| Compound | Symmetry | Case | Functional | Remark | Result | measured |
|---|---|---|---|---|---|---|
| Ga₄NPAs₂ | P4̄m2, no. 115 | - | HSE06 | - | calculated largest gap near EF 0.736 eV; calculated E_LUMO − E_HOMO 0.736 eV | - |
| InGa₂Al₄N₇ | R3m, no. 160 | neutral nitrogen-site vacancy (V_N) (site 2 of 7), 42-atom cell | HSE06 | - | calculated largest gap near EF 2.265 eV; calculated E_LUMO − E_HOMO 0.000 eV | - |
| Mg₂SeTe | Cm, no. 8 | substitutional copper on the magnesium site (Cu_Mg) (site 4 of 4), 1 in 16 | DD-RSH-CAM | doubtful | calculated largest gap near EF 3.343 eV | - |
| ZnMn2SnO6 | R3 | - | BLYP | - | calculated largest gap near EF 0.706 eV; calculated E_LUMO − E_HOMO 0.190 eV | - |
| Ba₂VO₄ | P2₁/c, no. 14 | substitutional selenium on the oxygen site (Se_O) (site 3 of 4), 1 in 16 | vdW-DF-cx | - | calculated largest gap near EF 2.541 eV; calculated E_LUMO − E_HOMO 0.024 eV | - |
| TlCdCl₃ | Imma, no. 74 | substitutional mercury on the thallium site (Hg_Tl), 1 in 6 | DD-RSH-CAM | doubtful | calculated largest gap near EF 2.200 eV | - |
| Pb₂Bi₂S₃Po₂ | P3̄m1, no. 164 | - | HSE06 | - | calculated largest gap near EF 0.624 eV; calculated E_LUMO − E_HOMO 0.624 eV | - |
| V₂Si₂O₇ | Fd3̄m, no. 227 | substitutional chlorine on the oxygen site (Cl_O) (next to 2 Si), 1 in 28 | HISS | - | calculated largest gap near EF 2.427 eV; calculated E_LUMO − E_HOMO 0.150 eV; net spin magnetization integrated over the cell 17 μB; highest spin magnetic moment among all atomic sites 2.031 μB | - |
| KICl2 | R-3m | - | PBEsol | - | calculated largest gap near EF 2.035 eV; calculated E_LUMO − E_HOMO 2.035 eV | - |
| In5GaP5As | Cm | Zn substituting for In (site 1 of 5), 1 in 15 | HSE06 | - | calculated largest gap near EF 1.218 eV; calculated E_LUMO − E_HOMO 0.000 eV | - |
| Cd₃HgZn₃S₇ | R3m, no. 160 | - | HISS | - | calculated largest gap near EF 2.082 eV; calculated E_LUMO − E_HOMO 2.082 eV | - |
| Sr₃GeSe₄ | Pmn2₁, no. 31 | neutral strontium-site vacancy (V_Sr) (site 1 of 2), 32-atom cell | HSE06 | - | calculated largest gap near EF 1.348 eV; calculated E_LUMO − E_HOMO 1.348 eV | - |
| Ba3Ti2MnO9 | P-3m1 | - | HSE06 | - | calculated largest gap near EF 2.780 eV; calculated E_LUMO − E_HOMO 2.780 eV; highest spin magnetic moment among all atomic sites 2.789 μB | - |
| ZnGa2SnN4 | Pmm2 | neutral Ga vacancy, 32-atom cell | HSE06 | doubtful | calculated largest gap near EF 0.616 eV | - |
| LaAlO₃ | Imma, no. 74 | substitutional germanium on the aluminum site (Ge_Al), 12.5% Ge | HSE06 | - | calculated largest gap near EF 4.861 eV; calculated E_LUMO − E_HOMO 0.000 eV | undoped LaAlO3 (R-3c): band gap 5.6 eV (single crystal, optical measurement) |
| rubidium copper vanadium sulfide RbCu2VS4 | Ama2 | potassium substitutional on rubidium, 1/4 substitution | r2SCAN | - | calculated largest gap near EF 1.271 eV; calculated E_LUMO − E_HOMO 1.271 eV | undoped RbCu2VS4 (Ama2): band gap 1.45 eV (optical measurement) |
| ecandrewsite (ZnTiO₃) | - | - | revTPSS | - | calculated largest gap near EF 3.180 eV; calculated E_LUMO − E_HOMO 3.180 eV | band gap 3.06 eV |
| Ga3AlP2Sb2 | Pmm2 | neutral Ga-on-Al antisite, 32-atom cell | PBEsol | - | calculated largest gap near EF 0.201 eV; calculated E_LUMO − E_HOMO 0.201 eV | - |
| SnGe₄Se₃Te₂ | Cm, no. 8 | neutral antisite tin on the tellurium sublattice (Sn_Te) (3-fold site), 30-atom cell | OFR2 | - | calculated largest gap near EF 0.301 eV; calculated E_LUMO − E_HOMO 0.000 eV | - |
| ordered In0.4Al0.6N | R3m | Er substituting for In (site 2 of 2), 1/6 substitution | r2SCAN | doubtful | calculated largest gap near EF 1.532 eV; calculated E_LUMO − E_HOMO 1.532 eV | - |
| SnZnSeTe | Cm, no. 8 | - | HSE06 | - | calculated largest gap near EF 0.757 eV; calculated E_LUMO − E_HOMO 0.757 eV | - |
| Sn₂Ge₃SiN₈ | Imm2, no. 44 | neutral antisite silicon on the germanium sublattice (Si_Ge) (4-fold site), 28-atom cell | rVV10 | - | calculated largest gap near EF 0.973 eV; calculated E_LUMO − E_HOMO 0.973 eV | - |
| MgBeSi₂As₄ | I4̄, no. 82 | - | GW (G0W0 from r2SCAN) | - | calculated largest gap near EF 1.693 eV; calculated E_LUMO − E_HOMO 1.693 eV | - |
| Hf₄ZrSSe₉ | P3m1, no. 156 | neutral antisite zirconium on the hafnium sublattice (Zr_Hf) (site 3 of 4), 45-atom cell | r2SCAN+D3(BJ) | - | calculated largest gap near EF 0.711 eV; calculated E_LUMO − E_HOMO 0.711 eV | - |